{"compound": "cubic TlI", "method": "B3LYP", "a-axis lattice constant [Å]": 4.399, "observed": "a = 4.2 Å (cP2)"}
{"compound": "C15 ZrCo2", "space_group": "Fd-3m", "method": "rev-vdW-DF2", "m_spin(Zr) [Bohr magnetons]": 0.00, "m_spin(Co) [Bohr magnetons]": 0.00}
{"compound": "Na3MoO4Cl", "space_group": "P4/nmm", "method": "revPBE", "a-axis lattice constant [Å]": 7.739, "c [Å]": 5.512, "observed": "a = 7.494, c = 5.341 Å (296 K, diffraction)"}
{"compound": "wolframite-type MgWO4", "space_group": "P2/c", "method": "LAK", "K_0 [GPa]": 152, "observed": "bulk modulus 160 GPa (wolframite, powder, high-pressure x-ray diffraction)"}